Calculated properties

| Formula | Symmetry | Case | lab value | Method | Result |
|---|---|---|---|---|---|
| AlZn₄Pt₂Si | P-6m2, hexagonal | - | - | r²SCAN | lattice constant a 4.186 Å; lattice constant c 8.028 Å; density 9.635 g/cm³; mean distance to the nearest neighbour 2.524 Å; shortest distance between two atoms 2.417 Å |
| YPd4P2 | P42/mnm | - | - | r²SCAN | lattice constant a 7.668 Å; lattice constant c 3.807 Å |
| TlLiCl₄ | C2/m, monoclinic | - | - | HSE06+D3 | lattice constant a 13.42 Å; lattice constant b 3.887 Å; lattice constant c 6.370 Å; density 3.963 g/cm³; mean distance to the nearest neighbour 2.492 Å; β of the conventional cell 117.0 ° |
| Ti₂Ta₅C₇ | R-3m, rhombohedral | zirconium incorporated on the titanium sublattice, dopant: Zr, 16.7% | - | r²SCAN | lattice constant a 3.145 Å; lattice constant c 53.89 Å; mean distance from the doped site to its 6 nearest neighbours 2.272 Å; change in volume per atom 1.244 % |
| Co₅Mn₆Ge | Cmmm, orthorhombic | - | - | GGA-PBEsol | lattice constant a 4.019 Å; lattice constant b 12.06 Å; lattice constant c 5.700 Å; density 8.377 g/cm³; mean distance to the nearest neighbour 2.439 Å; mean distance from Co to its 8 nearest neighbours 2.458 Å |
| Zr2Br5Cl | Amm2 | - | - | r²SCAN+D3(BJ) | lattice constant a 6.226 Å; lattice constant b 11.74 Å; lattice constant c 6.664 Å |
| CuKRbAs | P2₁/m, monoclinic | - | - | r²SCAN | lattice constant a 6.126 Å; lattice constant b 5.945 Å; lattice constant c 6.751 Å |
| Pb5S2SeTe2 | C2/m | - | - | HSE06 | lattice constant a 14.61 Å; lattice constant b 4.397 Å; lattice constant c 10.79 Å; density 7.897 g/cm³; mean distance to the nearest neighbour 3.049 Å; β of the conventional cell 119.5 ° |
| V2MoMn | Fm-3m | - | - | r²SCAN | lattice constant a 5.920 Å |
| LiNbO3-type ZnTiO3 | R3c | W substituting for Ti, 1 in 8 | - | r²SCAN | lattice constant a 5.110 Å; lattice constant c 13.77 Å; mean distance from the doped site to its 3 nearest neighbours 1.975 Å; change in volume per atom 0.767 % |
| A15 Cr₃Ge | - | aluminum incorporated on the chromium sublattice, 1/24 substitution | - | r²SCAN | lattice constant a 4.560 Å; mean distance from the doped site to its 14 nearest neighbours 2.669 Å; change in volume per atom 0.907 % |
| Ga₄In₃As₂Sb₅ | P1, triclinic | - | - | r²SCAN | lattice constant a 4.362 Å; lattice constant b 9.786 Å; lattice constant c 10.72 Å |
| MoW₂VSi₈ | P4/mmm, tetragonal | antimony incorporated on the silicon sublattice (next to 5 Si, 4 V and 1 W), 1/32 substitution | - | r²SCAN | lattice constant a 3.202 Å; lattice constant c 15.67 Å; mean distance from the doped site to its 10 nearest neighbours 2.673 Å; change in volume per atom 1.468 % |
| beta-tellurium trioxide | - | silicon incorporated on the tellurium sublattice, 1/8 substitution | - | r²SCAN | lattice constant a 4.909 Å; lattice constant c 12.97 Å; mean distance from the doped site to its 6 nearest neighbours 1.780 Å; change in volume per atom -1.819 % |
| Sn₂CeLi | Cmcm, orthorhombic | - | a = 4.445, b = 18.068, c = 4.524 Å (diffraction, on the paper's own axes) | GGA-PBEsol | lattice constant a 4.426 Å; lattice constant b 18.74 Å; lattice constant c 4.512 Å; density 6.824 g/cm³; mean distance to the nearest neighbour 2.734 Å; shortest distance between two atoms 2.472 Å |
| CoZrSi | P2₁/m, monoclinic | - | - | r²SCAN | lattice constant a 6.339 Å; lattice constant b 3.832 Å; lattice constant c 10.86 Å; density 6.735 g/cm³; mean distance to the nearest neighbour 2.464 Å; β of the conventional cell 91.06 ° |
| SnPd₂P | Pnma, orthorhombic | arsenic incorporated on the phosphorus sublattice, 1/8 substitution | - | r²SCAN | lattice constant a 13.83 Å; lattice constant b 3.749 Å; lattice constant c 5.523 Å; mean distance from the doped site to its 6 nearest neighbours 2.566 Å; change in volume per atom 0.652 % |
| Ir₃TiCa₂ | P6₃/mmc, hexagonal | - | - | GGA-PBEsol | lattice constant a 5.551 Å; lattice constant c 7.965 Å |
| PdNiCuSn | I-4m2 | Ga substituting for Sn, 1 in 8 | - | r²SCAN | lattice constant a 3.913 Å; lattice constant c 7.307 Å; mean distance from the doped site to its 12 nearest neighbours 2.654 Å; change in volume per atom -1.408 % |
| Sn₄Cu₉AgPd₂ | Pm, monoclinic | zinc incorporated on the copper sublattice (site 3 of 9), 1/18 substitution | - | r²SCAN | lattice constant a 4.817 Å; lattice constant b 4.381 Å; lattice constant c 11.31 Å; mean distance from the doped site to its 12 nearest neighbours 2.765 Å; change in volume per atom 0.797 % |
| Cd₂GeAs₄ | Pnma, orthorhombic | aluminum incorporated on the arsenic sublattice (3-fold site), 1/16 substitution | - | r²SCAN | lattice constant a 7.240 Å; lattice constant b 7.565 Å; lattice constant c 12.86 Å; mean distance from the doped site to its 3 nearest neighbours 2.378 Å; change in volume per atom 1.419 % |
| aluminum (Al) | Fm-3m, cubic | substitutional tantalum, dopant: Ta, 6.25% | - | r²SCAN | lattice constant a 3.997 Å; mean distance from the doped site to its 12 nearest neighbours 2.826 Å; change in volume per atom 0.205 % |
| BiKSTe | R3m, rhombohedral | - | - | HSE06 | lattice constant a 4.323 Å; lattice constant c 23.63 Å; density 5.311 g/cm³; mean distance to the nearest neighbour 3.023 Å; shortest distance between two atoms 2.901 Å |
| Ta₂GeO₆ | Cc, monoclinic | tin incorporated on the germanium sublattice, 1/4 substitution | - | r²SCAN | lattice constant a 16.98 Å; lattice constant b 4.862 Å; lattice constant c 5.548 Å; mean distance from the doped site to its 3 nearest neighbours 2.212 Å; change in volume per atom 0.643 % |
| SnRh₄Sc₅ | P4/mmm, tetragonal | - | - | r²SCAN | lattice constant a 3.171 Å; lattice constant c 17.73 Å |
| Sr2PdCuAs4 | Amm2 | - | - | r²SCAN | lattice constant a 4.640 Å; lattice constant b 4.462 Å; lattice constant c 16.73 Å; density 6.186 g/cm³; mean distance to the nearest neighbour 2.679 Å; shortest distance between two atoms 2.434 Å |
| MoW₃Se₃Te₅ | P3m1, trigonal | vanadium incorporated on the tungsten sublattice (next to 6 Se), 1/9 substitution | - | r²SCAN+rVV10 | lattice constant a 3.452 Å; lattice constant c 27.45 Å; mean distance from the doped site to its 6 nearest neighbours 2.525 Å; change in volume per atom -0.312 % |
| LiRbTe | P4/nmm, tetragonal | - | - | r²SCAN | lattice constant a 4.958 Å; lattice constant c 7.953 Å |
| SrMg2Rh | R3m | - | - | r²SCAN | lattice constant a 4.600 Å; lattice constant c 17.01 Å |
| PtN2 | Pa-3 | Lu substituting for Pt, 1 in 8 | - | r²SCAN | lattice constant a 4.902 Å; mean distance from the doped site to its 6 nearest neighbours 2.244 Å; change in volume per atom 4.665 % |
| tin arsenide (SnAs) | I4mm, tetragonal | - | - | r²SCAN | lattice constant a 3.967 Å; lattice constant c 6.361 Å; density 6.423 g/cm³; mean distance to the nearest neighbour 2.704 Å; shortest distance between two atoms 2.704 Å |
| Rb₂SiH₅F | I4mm, tetragonal | - | - | HSE06 | lattice constant a 5.800 Å; lattice constant c 8.352 Å; density 2.636 g/cm³; mean distance to the nearest neighbour 1.903 Å; shortest distance between two atoms 1.582 Å |